CrLi2O3 (space group Ama2) by r2SCAN+U => V/N 9.9 A^3/atom
mackinawite (iron(II) sulfide) (space group P4/nmm) by r2SCAN+rVV10 => V/N 18.4 A^3/atom [experimental value: volume 16.98 Å³/atom (diffraction)]
VS (vanadium monosulfide) (space group P63/mmc) by r²SCAN => V/N 15.7 A^3/atom [experimental value: volume 14.21 Å³/atom (diffraction)]
K4PbO4 (space group P-421c) by r²SCAN => V/N 19.7 A^3/atom [experimental value: K4PbO4 (P-1): volume 20.79 Å³/atom (diffraction)]